Task: estimate the r2SCAN result for CoNi$_{2}$Zn$_{3}$ (#65).
Answer: mean atomic volume 11.8 Å3/atom

Q: What does r2SCAN give for SrPtZn2 (R-3m)?
A: The mean atomic volume is 22.0 Å3/atom.

Q: What does r2SCAN give for K$_{3}$EuSi$_{3}$O$_{8}$(OH)$_{2}$ (#62)?
A: The mean atomic volume is 14.0 Å3/atom.
Experiment gives K3EuSi3O8(OH)2 (Pnma) a volume of 14.10 Å³/atom (293 K, diffraction).

Q: What does r2SCAN give for bismuth oxysulfide (#164)?
A: The mean atomic volume is 18.5 Å3/atom.

Q: What does r2SCAN give for W$_{2}$OsB$_{2}$ (#58)?
A: The mean atomic volume is 11.2 Å3/atom.

Q: What does r2SCAN give for TaNi$_{2}$Ru (#123)?
A: The mean atomic volume is 12.9 Å3/atom.

Q: What does r2SCAN give for Y$_{5}$Pd$_{4}$Ge$_{6}$ (#71)?
A: The mean atomic volume is 19.7 Å3/atom.

Q: What does r2SCAN give for CaCuZn (#62)?
A: The mean atomic volume is 19.4 Å3/atom.

Q: What does r2SCAN give for RbBa$_{2}$OsO$_{5}$ (#71)?
A: The mean atomic volume is 17.1 Å3/atom.

Task: estimate the r2SCAN result for PdPt$_{9}$Sb$_{2}$ (#123).
Answer: mean atomic volume 16.1 Å3/atom

Q: What does r2SCAN give for CrIrSe$_{4}$ (#14)?
A: The mean atomic volume is 18.4 Å3/atom.

Task: estimate the r2SCAN result for Sr$_{2}$CePuO$_{6}$ (#14).
Answer: mean atomic volume 15.8 Å3/atom

Task: estimate the r2SCAN+rVV10 result for Ag$_{3}$ZrCl$_{8}$ (#21).
Answer: mean atomic volume 24.9 Å3/atom

Task: estimate the r2SCAN result for YCo$_{2}$ZnGe$_{2}$ (#164).
Answer: mean atomic volume 15.5 Å3/atom

Q: What does r2SCAN+U give for BaInVF$_{6}$ (#156)?
A: The mean atomic volume is 15.1 Å3/atom.

Task: estimate the r2SCAN result for Ce$_{2}$TiPdAs$_{2}$O$_{2}$ (#115).
Answer: mean atomic volume 18.3 Å3/atom